[DFT-r2SCAN] CoNiPt2 (P-6m2) (remark: doubtful: two programs disagree under PBEsol): total magnetic moment per atom = 0.88 μB per atom
[DFT-r2SCAN] CdMnTe2 (Cm), biaxially strained by +1% in the (001) plane: total magnetic moment per atom = 0.00 μB per atom
[HSE06+D3(BJ)] TaVS4 (C2/m): total magnetic moment per atom = 0.33 μB per atom
[WC] ScMnPt2 (P4/mmm), -1.2% biaxial strain in the (001) plane: total magnetic moment per atom = 0.97 μB per atom
[DFT-r2SCAN] AuNiF6 (R-3): total magnetic moment per atom = 0.12 μB per atom
[r2SCAN+rVV10] Co5CuAl4 (P4/mmm): total magnetic moment per atom = 0.16 μB per atom
[v2-sregTM] SmFe2C2 (I4/mmm), biaxially strained by +3% in the (100) plane: total magnetic moment per atom = 1.05 μB per atom
[DFT-PBEsol] Fe2CoPt2Ni3 (Pmmm): total magnetic moment per atom = 1.29 μB per atom
[PBEsol+SOC] W2Ru7Co (P3m1): total magnetic moment per atom = 0.04 μB per atom
[DFT-HSE06] Zr4FeIr3 (I4/mmm): total magnetic moment per atom = 0.27 μB per atom
[DFT-HSE06] Gd6UO12 (R-3): total magnetic moment per atom = 2.21 μB per atom
[DFT-HSE06] CrMg2AuN (P4/mmm) (remark: not the ground state): total magnetic moment per atom = 0.62 μB per atom
[DFT-PBEsol] MnRu2PdCo2 (P4mm), on the lattice of MnFe2PdCo2: total magnetic moment per atom = 1.01 μB per atom
[DFT-r2SCAN] MnNi5 (C2/m): total magnetic moment per atom = 1.15 μB per atom
[rVV10] FeI3 (R-3): total magnetic moment per atom = 0.25 μB per atom
[DFT-r2SCAN] Rb2VI5Br (I4mm): total magnetic moment per atom = 0.11 μB per atom
[DFT-r2SCAN] GdCuO3 (R-3c): total magnetic moment per atom = 1.39 μB per atom
[DFT (LDA)] Eu2H3Cl (P-3m1), +2.4% biaxial strain parallel to (0001), zero out-of-plane strain: total magnetic moment per atom = 2.33 μB per atom
[DFT-HSE06] PuTl3 (Pm-3m), biaxially strained by +3% in the (111) plane: total magnetic moment per atom = 0.00 μB per atom
[DFT-HSE06] LiUFe4Sb4 (Cmmm): total magnetic moment per atom = 1.32 μB per atom
[DFT-r2SCAN] ZrNbCr2Ge2 (P4mm): total magnetic moment per atom = 0.32 μB per atom
[GAM] Sc3Cu4 (I4/mmm), biaxially strained by -0.8% in the (001) plane: total magnetic moment per atom = 0.06 μB per atom
[HSE12s] EuC2 (C2/c): total magnetic moment per atom = 2.33 μB per atom; vs lab value: EuC2 (I4/mmm): saturation moment per atom 2.333 μB (magnetization)
[HLE17] Cr5Ir (P4/mmm): total magnetic moment per atom = 3.31 μB per atom